DFT results

Task: estimate the GW (G0W0 from LDA) result for WMoS₂Se₂ (space group P-6m2, #187) (remark: doubtful).
Answer: computed bandgap energy 0.95 eV
When WMoS2Se2 (alloy, P63/mmc) is measured, the optical gap is 1.74 eV (nanostructure, UV-Vis absorbance).